Calculated properties

r²SCAN+U predicts that orthorhombic Li<sub>2</sub>NiCl<sub>4</sub> (Cmmm) has a mean atomic volume of 19 Å^3/atom.
r²SCAN+rVV10 gives tetragonal P (phosphorus) (I4<sub>1</sub>/amd) a mean atomic volume of 15 Å^3/atom. In the lab, P (Cmce) shows a volume of 19.03 Å³/atom (293 K, diffraction).
r²SCAN predicts that Ti4MoC5 (I4/m) has a mean atomic volume of 10 Å^3/atom.
r²SCAN+rVV10 predicts that Cs3CdCl5 (I4/mcm) has a mean atomic volume of 34 Å^3/atom.
BEEF-vdW predicts that tetragonal Y<sub>2</sub>ZnGe (I-4m2) has a mean atomic volume of 24 Å^3/atom.
r²SCAN+rVV10 gives beta-silver(I) telluride (P2<sub>1</sub>/c) a mean atomic volume of 24 Å^3/atom. Measurements on Ag2Te (P21/c) find a volume of 22.61 Å³/atom (diffraction).
r²SCAN+rVV10 predicts that rhombohedral Zr<sub>2</sub>PSe<sub>2</sub> (R-3m) has a mean atomic volume of 22 Å^3/atom.
r²SCAN predicts that triclinic Li<sub>9</sub>Mn<sub>4</sub>Ti<sub>3</sub>O<sub>16</sub> (P1) has a mean atomic volume of 9 Å^3/atom.